C6H4Cl3NO2S (P21/c): calculated and measured properties

Volume
- expt.: 14.51 Å³/atom (299 K, diffraction)
- calculated, r²SCAN+rVV10: 13.42 Å³/atom